Simulation summary

Experiment gives CuGa0.5Cr0.5O2 (alloy, rhombohedral delafossite, R-3m) an optical gap of 3.2 eV (film, 10 K, UV-Vis transmittance).
Q: What does HSE06 give for Mg substituting for Cu in Cu2CrGaO4 [C2/m] (1 in 8)?
A: The calculated max. energy gap near E_F is 1.920 eV, the calculated ε(lowest unoccupied) − ε(highest occupied) is 0.318 eV, the total magnetic moment per cell is 1 μ_B and the maximum local spin moment is 2.628 μ_B.